When NaAgF6 [R-3, #148] (uniaxial strain ε = +2% along [1-100]) is calculated with DFT-r2SCAN (remark: doubtful: two programs disagree under PBEsol), the mean atomic volume is 14.0 Å³/atom.

We ran DFT-PBEsol on AgAlTeSe [I2_12_12_1, #24] and found that its E_form is -0.42 eV/atom.

When BaSrSc2Te6 [Cm] is calculated with DFT-PBEsol, the average bond length from Ba to its 7 closest atoms is 3.547 Å and the average bond length from Sr to its 7 closest atoms is 3.479 Å.

We ran WC on NiSbSe [Pmn2_1, #31] and found that its electronic density of states near the Fermi level (within about 0.2 eV) is 0.579 states/eV per atom.

When NiWB2 [Pm, #6] is calculated with DFT (LDA), the mean atomic volume is 9.1 Å³/atom.

We ran DFT-HSE06 on YSH [P63/mmc] (on the lattice of YSeH) and found that its calculated direct band gap is 3.110 eV.

When Ag2GaBSe4 [I-4, #82] is calculated with DFT-r2SCAN, the VRH shear modulus G is 14.78 GPa, the Hill-averaged Young's modulus is 41.30 GPa, the second-order elastic constant C11 is 93.58 GPa, the second-order elastic constant C12 is 56.45 GPa, the second-order elastic constant C13 is 57.04 GPa and the second-order elastic constant C33 is 76.19 GPa.

In the lab, NiSi2 (Fm-3m) shows a volume of 13.17 Å³/atom (diffraction). When NiSi2 [Pnnm, #58] is calculated with DFT-r2SCAN, the mean atomic volume is 13.5 Å³/atom.

When AuCuIn2Te4 [I-42m, #121] is calculated with rev-vdW-DF2, the minimum optical phonon frequency ω_min at the Γ point (imaginary modes negative) is -39.67 cm^-1.

When V3C2N [Immm, #71] ((001) biaxial strain, ε = +1%) is calculated with HISS, the electronic density of states near the Fermi level (within about 0.2 eV) is 0.381 states/eV per atom, the strain energy is 4.127 meV/atom and the mean in-plane normal stress in the tension-positive convention is 7.678 GPa.

We ran SevenNet-l3i5 (machine-learned potential) on LaRhGa [C2/m, #12] (remark: doubtful: it relaxed to a cell whose proportions differ from the given one's by over 8%; without LO-TO splitting) and found that its highest optical phonon frequency at Γ is 181 cm^-1.

When Zr2CuH2 [I4/mmm, #139] is calculated with HISS (remark: doubtful: it relaxed to a cell whose proportions differ from the given one's by over 8%), the calculated bandgap energy is 0.00 eV.

We ran Stillinger-Weber (force field) on Cd3HgS2Se2 [R3m, #160] and found that its mean atomic volume is 26.3 Å³/atom.

When TaMo3Ni2 [Fmm2, #42] is calculated with EAM (force field) (remark: without LO-TO splitting), the highest optical phonon frequency at Γ is 334 cm^-1.

When RbMgBi [P4/nmm, #129] is calculated with PET-OMat-S (machine-learned potential), the mean atomic volume is 37.2 Å³/atom.

When TiSSe [P63mc] is calculated with rVV10, the electronic density of states near the Fermi level (within about 0.2 eV) is 0.308 states/eV per atom.